Computed values

Q: What does PBEsol give for Cl2Li5N (R-3m) (at a pressure of 6 GPa)?
A: The calculated bandgap energy is 1.84 eV.

Task: estimate the r²SCAN+D3(BJ) result for LiMgO2 (P4/mmm) (at 10 GPa).
Answer: calculated bandgap energy 0.00 eV

Task: estimate the r²SCAN result for In2LaO6Y (P3m1) (at a pressure of 9 GPa).
Answer: calculated bandgap energy 2.20 eV

Task: estimate the PBE result for Nb2O10TaV (Pm) (under uniaxial strain of -1.5% in the [100] direction).
Answer: calculated bandgap energy 1.70 eV

In the lab, AlN (P63mc) shows a band gap of 6.0 eV (direct).
Task: estimate the BLYP result for wurtzite AlN (P63mc).
Answer: calculated bandgap energy 4.21 eV

Q: What does PBE0@PBE give for GeN8Si2Sn3 (Pm)?
A: The calculated bandgap energy is 2.97 eV.

Q: What does HSE06@PBE give for YAlO3 (yttrium orthoaluminate) (I4/mcm) (at a pressure of 16 GPa)?
A: The calculated bandgap energy is 5.56 eV.

Task: estimate the HSE06 result for CsLuS2O8 (C2/m).
Answer: calculated bandgap energy 7.30 eV

As measured, In0.5Ga0.5N (alloy, wurtzite, P63mc) has a band gap of 1.75 eV (film, 295 K, optical absorption).
Task: estimate the PW91 result for GaInN2 (P4/mmm).
Answer: calculated bandgap energy 0.00 eV

Task: estimate the LAK result for NiRuSi2 (P21) (under uniaxial strain of +2% in the [010] direction).
Answer: calculated bandgap energy 0.00 eV

Q: What does HSE06@PBE give for KNaO6Ta2 (P4/mmm)?
A: The calculated bandgap energy is 3.96 eV.

Q: What does PBEsol give for Li2NbO6Ta (R3) (uniaxially strained by +3.6% along [0001], zero transverse strain)?
A: The calculated bandgap energy is 3.44 eV.